Computed values

formula	symmetry	system	functional	remark	result	measured
body-centered cubic Na	-	-	B3LYP	-	lattice parameter a 4.199 Å	a = 4.291 Å (cI2)
CaWO4	I41/a	-	r²SCAN+rVV10	the highest polar mode's	TO phonon wavenumber at the Brillouin zone centre 796 cm^-1	-
perovskite TbMnO3	-	-	HSE06+D3	of the electrons alone, at long wavelengths	optical index n 2.20; optical birefringence 0.0788	-
FeB-type HfSi	-	-	MS2	-	V/N 17 Å3/atom	volume 16.97 Å³/atom (diffraction)
RbCoF3	Pm-3m	-	PBE0	-	V/N 14 Å3/atom	-
rhombohedral Bi2Te3	-	-	PBE	-	elastic stiffness c33 9.2 GPa; elastic stiffness c44 7.3 GPa; elastic stiffness c66 20.2 GPa	C33 47.7 GPa (280 K, ultrasound), C44 27.38 GPa (single crystal, 300 K), C66 23.35 GPa (single crystal, 300 K, sound velocity)
alpha-BiB3O6	-	-	vdW-DF-cx	-	formation energy from the elements -2.2 eV atom⁻¹	-
bcc Fe	Im-3m	-	OFR2	-	site-resolved spin magnetic moment of Fe 2.22 μB	ordered moment 2.2 μB (for Fe, polarized neutron diffraction)
IrSe2	Pnma	-	HSEsol	-	calculated direct band gap 1.15 eV	-
Cr2AlC MAX phase	P63/mmc	-	PBE	-	site-resolved spin magnetic moment of Cr 0.58 μB; site-resolved spin magnetic moment of C 0.02 μB	-
tetragonal BaWO4	-	-	PBE	-	lattice parameter a 5.691 Å; unit-cell parameter c 12.868 Å	a = 5.6, c = 12.639 Å (H0_4 type, tetragonal, X-ray diffraction)
cotunnite-type SnCl2	Pnma	-	r²SCAN0	-	formation energy from the elements -1.1 eV atom⁻¹	formation enthalpy -325 kJ/mol (298 K)
rocksalt CaS	Fm-3m	-	vdW-DF2	-	lattice parameter a 5.777 Å	a = 5.69 Å (powder, X-ray diffraction)
beta-KBH4	-	geometry: r2SCAN	AFQMC	-	E_coh 3.16 eV atom⁻¹	-
B1 CaO	-	-	HSE06	-	bulk modulus K 114 GPa	bulk modulus 114 GPa (298 K, crystalline)
Ba3InS4Cl	I4/mcm	based on the r²SCAN-rVV10 crystal structure	G₀W₀@r²SCAN	-	calculated energy band gap 4.5 eV	-